DFT results

compound; symmetry; system; method; remark; result; expt.
cubic VFeSb; F-43m; -; r2SCAN; -; calculated E_g^dir 1.236 eV; -
GaAl2P2As; I-4m2; +1.5% biaxial strain in the (001) plane; LDA; -; calculated bandgap 1.3 eV; -
trigonal ordered Cd0.2Zn0.8Te; P3m1; -; r2SCAN; without LO-TO splitting; highest Γ-point phonon frequency 200 cm^-1; -
SrPt3P; P4mm; -; r2SCAN; -; ρλ along the c-axis 10.29 10⁻¹⁶ Ω m²; -
HgZn4S5; I-4; -; HSE06; -; calculated bandgap 2.7 eV; -
Ba5Sb2OS; P4/mmm; -; r2SCAN; without LO-TO splitting; highest Γ-point phonon frequency 258 cm^-1; -
LaInSe2; Amm2; -; PET-OMAD-S (machine-learned potential); without LO-TO splitting; highest Γ-point phonon frequency 175 cm^-1; -
C40 NbSi2; P6222; -; PBEsol; -; E_f -0.7 eV per atom; formation enthalpy -32.1 kcal/mol, or -0.464 eV/atom (298 K)
orthorhombic FrCuS; Cmcm; -; r2SCAN; -; calculated E_g^dir 1.776 eV; -
trigonal ZrSSe; P3m1; -; r2SCAN+D3(BJ); without LO-TO splitting; highest Γ-point phonon frequency 337 cm^-1; -
tetragonal ordered In0.4Al0.6P0.2As0.8; I-4m2; under +2.4% shear between [001] and [100]; LDA; -; "E_strained − E_unstrained 2.019 meV atom⁻¹; shearing stress 1.133 GPa"; -
monoclinic ordered Ga0.5Al0.5P0.75Sb0.25; C2; -; PET-OMat-S (machine-learned potential); -; min. optical phonon freq. at Γ (imag. as negative) 88.23 cm^-1; -
rhombohedral Ba2AuO2Br; R-3m; -; vdW-DF2; -; E_f -2.4 eV per atom; -
cubic IrPS; P2_13; uniaxially strained by +2.4% along [001]; MS0; -; atomic volume 15 A^3/atom; -
orthorhombic Mo2RhAl; Pmmm; -; r2SCAN; -; "mass density 9.078 g/cm^3; mean NN distance 2.534 Å; unit-cell parameter a 2.723 Å; unit-cell parameter b 4.221 Å; c-axis lattice parameter 5.120 Å; average Al-site bond length (12 nearest neighbors) 2.752 Å"; -
orthorhombic Zn3Cd2In2S8; F222; -; PBEsol; -; min. optical phonon freq. at Γ (imag. as negative) 41.15 cm^-1; -
hexagonal LuCuSi; P6_3mc; -; PET-MAD-S 1.6 (machine-learned potential); doubtful; "Hill-averaged shear modulus G_H 53.71 GPa; modulus of elasticity (Hill average) 135.1 GPa; VRH Poisson's ratio 0.257; speed of sound (longitudinal, polycrystalline) 4.401 km/s; polycrystalline transverse sound velocity 2.516 km/s; θ_D^el 321.2 K"; -
Mg2ScPd2; C2/m; -0.8% uniaxial strain along [001]; PET-OMAD-S (machine-learned potential); -; atomic volume 17 A^3/atom; -
tetragonal Ba3Hf2O7; I4/mmm; -; GW (G0W0 from r2SCAN); -; calculated bandgap 5.0 eV; -
MgScB4; Pmma; 2 + 2 superlattice; LDA; -; E_f -0.5 eV per atom; -
trigonal AuSnAs; P3m1; -; PET-OMAD-S (machine-learned potential); -; min. optical phonon freq. at Γ (imag. as negative) 95.07 cm^-1; -
tetragonal MgBeSi2As4; I-4; -; r2SCAN; -; E_f -0.3 eV per atom; -
tetragonal Ba2Sr2P2O; I4/mmm; +2% biaxial strain in (001), no Poisson relaxation; GW (G0W0 from r2SCAN); -; calculated bandgap 1.6 eV; -
orthorhombic ordered AlP0.25As0.75; Amm2; -; HSE06; -; calculated bandgap 2.0 eV; -
tetragonal ordered Cs0.5Li0.5GaS2; I-4; -; PET-OMAD-S (machine-learned potential); -; min. optical phonon freq. at Γ (imag. as negative) 23.21 cm^-1; -
RuGa2; P4/mmm; -; PBEsol+DMFT; -; "largest persistent d-electron local moment in the paramagnet 0.046 Bohr magnetons; largest instantaneous d-shell magnetic moment 1.432 Bohr magnetons; m*/m_band 1.095"; -
trigonal ZnLaPt2Al2; P-3m1; -; PBEsol; -; E_f -0.9 eV per atom; -
monoclinic LiC2Se2; C2/m; -; DD-PBE0; -; calculated bandgap 1.5 eV; -
layered LiNbO2; -; uniaxially strained by +1% along [11-20]; PET-MAD-S 1.6+D3(BJ) (machine-learned potential); -; atomic volume 9 A^3/atom; unstrained LiNbO2 (P63/mmc): volume 9.66 Å³/atom (diffraction)
ceria (CeO2); Fm-3m; -2.4% biaxial strain in the (001) plane; r2SCAN; -; atomic volume 13 A^3/atom; unstrained CeO2 (Fm-3m): volume 13.19 Å³/atom (295 K, diffraction)
cubic V6IrAl; Pm-3; -; HSE12; -; atomic volume 13 A^3/atom; -
tetragonal LaIn2O4I; P4/mmm; -; mBEEF; -; calculated bandgap 0.4 eV; -